Calculated properties

With r2SCAN meta-GGA, we obtain for Ba2AgSi (R3m, no. 160) a volumetric mass density of 4.114 g cm⁻³, an avg. NN distance rNN of 3.036 Å, a lattice constant a of 4.647 Å, a unit-cell edge length c of 26.59 Å and an Ag-site bond length averaged over the 3 nearest neighbours of 2.683 Å.
Calculations on CdSnP2 chalcopyrite (+6.75% shear strain between [001] and [100]) with DD-RSH-CAM yield a computed smallest direct gap of 0.844 eV. In the lab, unstrained CdSnP2 (I-42d) shows a band gap of 1.17 eV.
With DFT-LDA, we obtain for Sn2WMoTe8 (P3m1, no. 156) (remark: doubtful: it includes the strain energy of another functional's geometry) an E_f of -0.03 eV per atom.
With r²SCAN+D4, we obtain for CsRb2KI4 (Cmmm) an atomic volume of 50.2 Å³ per atom.
Calculations on Be2Cd2HgS5 (R3m, no. 160) with r2SCAN meta-GGA yield an E_f of -0.73 eV per atom.
With SCAN, we obtain for Cu2MgGeSe4 (I-4) (remark: doubtful: it includes the strain energy of another functional's geometry) an E_f of -0.54 eV per atom.
With evGW@r²SCAN, we obtain for Ba3Ga2O6 (I4/mmm, no. 139) a computed smallest direct gap of 3.186 eV.
Calculations on AgInSiS4 (I-4, no. 82) with DD-r²SCANH yield a computed smallest direct gap of 3.603 eV.